First-principles data

compound; space group; case; method; remark; result; measured
BaAl2ZrO6; I-42m; -; DFT (PBE); doubtful: it includes the strain energy of another functional's geometry; formation energy -2.9 eV atom⁻¹; -
TiWO4; Cmmm, No. 65; +2.4% [010] uniaxial strain; CHGNet 0.3.0 (machine-learned potential); doubtful: it relaxed to a cell whose proportions differ from the given one's by over 8%; "total energy per atom referenced to zero strain 3.223 meV atom⁻¹; uniaxial stress σ (positive in tension) 4.128 GPa"; -
titanium dioxide; Pnma, No. 62; biaxially strained by -1.5% in the (001) plane; DFT (LDA); -; conduction-band effective mass 1.83 m_e; unstrained TiO2 (anatase, I41/amd): electron mass = 1 m_e (approximate)
hcp Mg; P63/mmc; at 8 GPa; DFT (r2SCAN); -; "N(E) within ~0.2 eV of EF 0.343 states/eV per atom; melting point 1520 K"; Mg (P63/mmc) at ambient pressure: melting point = 923 K (99.8% Mg)
ScAlN2; P4/mmm; -; WC; -; calculated bandgap energy 0.6 eV; -
rock-salt GeSe; Fm-3m; -; DFT (LDA); -; bulk modulus 70 GPa; GeSe (Pnma): bulk modulus = 37.9 GPa
W2Si3C5; I-4m2, No. 119; biaxially strained by -1% in the (001) plane; PET-OMAD-S (machine-learned potential); -; "total energy per atom referenced to zero strain 2.088 meV atom⁻¹; ⟨σ∥⟩ (tension positive) -3.036 GPa"; -
iron monoaluminide; Pm-3m, No. 221; biaxially strained by +1.6% in the (001) plane; PET-OMat-S (machine-learned potential); -; cell volume per atom 12 A^3/atom; unstrained FeAl (Pm-3m): volume = 12.32 Å³/atom (diffraction)